Simulation summary

formula & space group & case & expt. & theory & remark & highest zone-center phonon [cm⁻¹] \\
\hline
LuIrSi3 & I4mm & - & - & r2SCAN & without LO-TO splitting & 445 \\
InTe & R3m, no. 160 & -4.5% biaxial strain in the (0001) plane, other dimensions held & - & PET-MAD-S 1.6+D3(BJ) (machine-learned potential) & without LO-TO splitting & 226 \\
ReMoSSe3 & P3m1 & - & - & HSE06+D3(BJ) & without LO-TO splitting & 461 \\
NaGaSTe & Cc & - & - & MACE-MPA-0+D3(BJ) (machine-learned potential) & doubtful: it relaxed to a cell whose proportions differ from the given one's by over 8%; without LO-TO splitting & 342 \\
BaZrN$_{2}$ & P4/nmm, no. 129 & at 16 GPa & - & BLYP & without LO-TO splitting & 750 \\
Pb$_{3}$Hf$_{2}$O$_{7}$ & I4/mmm, no. 139 & - & - & r2SCAN & without LO-TO splitting & 716 \\
IrIn6 & P4/mmm & - & - & r2SCAN & without LO-TO splitting & 158 \\
Cs$_{2}$Rb$_{3}$LiF$_{6}$ & C2, no. 5 & - & - & r2SCAN & without LO-TO splitting & 421 \\
Ga$_{2}$SbS$_{4}$ & I4/m, no. 87 & +1.6% biaxial strain in the (001) plane & - & MACE-MPA-0 (machine-learned potential) & without LO-TO splitting & 367 \\
Li$_{6}$ZrSn & Amm2, no. 38 & - & - & PBEsol & without LO-TO splitting & 369 \\
In$_{3}$Al$_{2}$AsSb$_{4}$ & R3m, no. 160 & +2% biaxial strain in the (10-10) plane, other dimensions held & - & PBEsol & without LO-TO splitting & 329 \\
Mn$_{2}$CdSi & P4/mmm, no. 123 & - & - & r2SCAN & doubtful; without LO-TO splitting & 324 \\
SnSi3 & P-3m1 & - & - & PBEsol & without LO-TO splitting & 466 \\
RbYS2 & P63/mmc & +1.5% biaxial strain in the (10-10) plane & - & HSE06 & without LO-TO splitting & 311 \\
In2Al2PAs3 & P-4m2 & - & - & rev-vdW-DF2 & without LO-TO splitting & 363 \\
InGaPAs & P3m1, no. 156 & - & - & r2SCAN & without LO-TO splitting & 363 \\
TaMoPt2 & Cmmm & - & - & PET-OMAD-S (machine-learned potential) & without LO-TO splitting & 202 \\
Na$_{2}$Bi$_{2}$O$_{2}$SSe & P4mm, no. 99 & +1.5% uniaxial strain along [001] & - & r²SCAN+D4 & without LO-TO splitting & 454 \\
alpha-MgCl2 & R-3m & - & - & rVV10 & without LO-TO splitting & 334 \\
HfRhNiZn & I$\bar{4}$m2, no. 119 & - & - & PBEsol & without LO-TO splitting & 200 \\
SrPdF$_{6}$ & R$\bar{3}$, no. 148 & - & - & r2SCAN & without LO-TO splitting & 590 \\
VTe2 & P-3m1 & - & - & r²SCAN+D3(BJ) & doubtful: the cells may be in different spin or electronic states, so their differences needn't come from the stated change; without LO-TO splitting & 264 \\
2H-MoTe$_{2}$ & P6$_{3}$/mmc, no. 194 & - & highest zone-centre phonon = 290 cm⁻¹ (micro-Raman) & rVV10 & without LO-TO splitting & 273 \\
Sr3PbSe4 & Pmmm & - & - & r2SCAN & without LO-TO splitting & 158 \\